Calculated properties

formula, symmetry, case, method, remark, volume [Å³ per atom], experiment
ZrMoN2, P-6m2, at 7.5 GPa, GGA-PBEsol, -, 10.4, -
trigonal In8MoSSe6, No. 156, -, rVV10, -, 29.4, -
orthorhombic NiCu, No. 65, at p = 9 GPa, GGA-PBE, -, 10.8, -
trigonal Sr3MgNb2O9 (strontium magnesium niobate), No. 164, -, r2SCAN+rVV10, -, 12.7, -
rhombohedral AlSc3O6, No. 146, -, rigid-ion Morse (force field), -, 10.9, -
tetragonal TlGaPAs, No. 119, -, GGA-PBE, -, 26.0, -
bcc tungsten, -, -2% isotropic strain within the (001) plane, GFN1-xTB (tight binding), -, 16.8, unstrained W (Im-3m): volume = 15.85 Å³/atom (diffraction)
orthorhombic In2GaN3, No. 36, -, PET-OMat-S+D3(BJ) (machine-learned potential), -, 14.2, -
rhombohedral Ge3Si3N8, No. 166, uniaxial strain ε = +1.2% along [1-100], GGA-PBEsol, -, 9.2, -
hexagonal TiS2 (titanium disulfide), No. 194, uniaxial strain ε = -0.5% along [0001], GFN1-xTB (tight binding), doubtful: it relaxed to a cell whose proportions differ from the given one's by over 8%, 17.0, unstrained TiS2 (C2/m): volume = 39.12 Å³/atom (diffraction)
NaO, P63/mmc, -, AM05, -, 16.8, NaO (P-62m): volume = 12.40 Å³/atom (diffraction)
trigonal Mg2Cd3Zn3O8, No. 156, uniaxial strain ε = -1.2% along [0001], GGA-PBEsol, -, 13.4, -
rhombohedral Ca2LaFeO6, No. 148, -2.4% isotropic strain within the (0001) plane, GGA-PBE, -, 13.1, -
trigonal Ga2NAs, No. 156, -, GGA-PBE, -, 17.4, -
hexagonal KCoNiIn9, No. 187, +1.2% isotropic strain within the (10-10) plane, PET-MAD-S 1.6 (machine-learned potential), -, 23.8, -
tetragonal Cu2InGaS4, No. 82, -, PET-OMAD-S (machine-learned potential), -, 19.5, -
cubic LuBiAl2O6, No. 225, -, GGA-PBEsol, -, 10.1, -
Si6C5Ge, Cm, -3% biaxial strain in the (010) plane, PET-OMAD-S (machine-learned potential), -, 11.2, -
orthorhombic CsSn, No. 63, -, GGA-PBE, -, 50.8, "CsSn (I41/acd): volume = 45.51 Å³/atom (295 K, diffraction)"
tetragonal InS (indium monosulfide), No. 140, -, PET-OMAD-S (machine-learned potential), -, 24.0, InS (Pnnm): volume = 23.29 Å³/atom (diffraction)
orthorhombic W2MoSi6, No. 21, +0.75% isotropic strain within the (001) plane, MACE-MPA-0 (machine-learned potential), -, 13.5, -
In3Al2NP4, R3m, -, GGA-PBEsol, -, 21.2, -
tetragonal Cs3ZnBr5, No. 140, -3% isotropic strain within the (001) plane, r²SCAN, -, 38.4, -
tetragonal Mg3Zn2O5, No. 139, -, GGA-PBEsol, -, 9.5, -
orthorhombic Zn2SnS2Se, No. 44, -, GGA-PBEsol, -, 19.2, -
rock-salt lead sulfide, -, -, CHGNet 0.3.0 (machine-learned potential), -, 27.2, "volume = 25.91 Å³/atom (150 K, diffraction)"
orthorhombic TiTaNbN3, No. 25, -, PET-MAD-S 1.6 (machine-learned potential), -, 10.5, -
orthorhombic Hf2ZrTaSi4, No. 47, at p = 12 GPa, GGA-PBE, -, 15.9, -
orthorhombic nickel germanide, -, -, GGA-PBEsol, -, 13.1, volume = 13.40 Å³/atom (diffraction)
wurtzite indium arsenide, No. 186, -, TPSS, -, 29.2, InAs (F-43m): volume = 27.79 Å³/atom (diffraction)
LiCrRu2, Fm-3m, +0.5% biaxial strain in the (001) plane, GGA-PBE, -, 12.4, -
trigonal ScBN2, No. 156, at p = 5 GPa, PET-OMAD-S (machine-learned potential), -, 9.6, -